Computed values

When rocksalt AgCl (Fm3̄m) is calculated with revTPSS, the bulk modulus B0 is 50 GPa. When it is measured, the bulk modulus is 44 GPa.
When L12 Ni₃Al is calculated with OFR2, the isotropic shear modulus is 99.4 GPa, the isotropic modulus of elasticity E is 258 GPa, the aggregate Poisson's ratio is 0.296, the C11 is 283 GPa, the C12 is 174 GPa and the C13 is 174 GPa. Experiment gives it a shear modulus of 77 GPa (γ', polycrystalline average), a Young's modulus of 200 GPa (L1_2, 298 K), a Poisson's ratio of 0.305 (cubic L12, ceramic, 300 K), a C11 of 224.3 GPa (cubic L12, single crystal) and a C12 of 148 GPa (L1_2, single crystal, 298 K).
We ran G0W0 from HSE06 on 1T-PtS₂ (P3̄m1) (on the r2SCAN+rVV10 structure) and found that its computed VBM–CBM gap is 1.32 eV. In experiments on it, the band gap is 0.7 eV (powder, quoted from Hulliger).
When Cs₃Sb₂I₉ (P3̄m1) is calculated with GGA-PBEsol, the volume per atom is 44.4 Å3/atom. Measurements on it find a volume of 45.73 Å³/atom (diffraction).
When rock-salt SrO (Fm-3m) is calculated with PBE+D3, the bulk modulus B0 is 90 GPa. When SrO (Fm-3m) is measured, the bulk modulus is 91.2 GPa (adiabatic).
We ran B3LYP on zinc-blende ZnSe (F-43m) (on the r2SCAN structure) and found that its computed VBM–CBM gap is 2.63 eV. As measured, ZnSe (F-43m) has a band gap of 2.58 eV (298 K).
When RbBa₂P₅O₁₅ (Pc) (on the r2SCAN structure) is calculated with HSE06, the computed lowest direct bandgap is 7.18 eV.
We ran r²SCAN+D4 on CeRu₄Sb₁₂ (Im3̄) and found that its computed VBM–CBM gap is 0.00 eV. In the lab, CeRu4Sb12 (Im-3) shows an optical gap of 0.05 eV (filled skutterudite, zero gap from resistivity, optical).